DFT results

Experiment gives SrPbO3 (Pnma) a = 5.964, b = 8.32, c = 5.86 Å (diffraction, on the paper's own axes). With DFT-PBE, we obtain for orthorhombic strontium metaplumbate (Pnma, no. 62) a lattice constant a of 6.100 Å, a lattice constant b of 8.462 Å and a lattice constant c of 5.944 Å. With vdW-DF-cx, we obtain for Na2B8O13 (P21/c) a lattice constant a of 8.392 Å, a lattice constant b of 17.858 Å, a lattice constant c of 6.529 Å and a cell angle β of 97.27 degrees. Calculations on niobium subcarbide (Pnma, no. 62) with optB88-vdW yield a lattice constant a of 10.982 Å, a lattice constant b of 3.101 Å and a lattice constant c of 4.980 Å. As measured, MnMoO4 (C2/m) has a = 10.469, b = 9.516, c = 7.143 Å (single crystal, single-crystal X-ray diffraction, on the paper's own axes). Calculations on α-manganese(II) molybdate with BEEF-vdW yield a lattice constant a of 10.636 Å, a lattice constant b of 9.689 Å, a lattice constant c of 7.229 Å and a cell angle β of 105.71 degrees.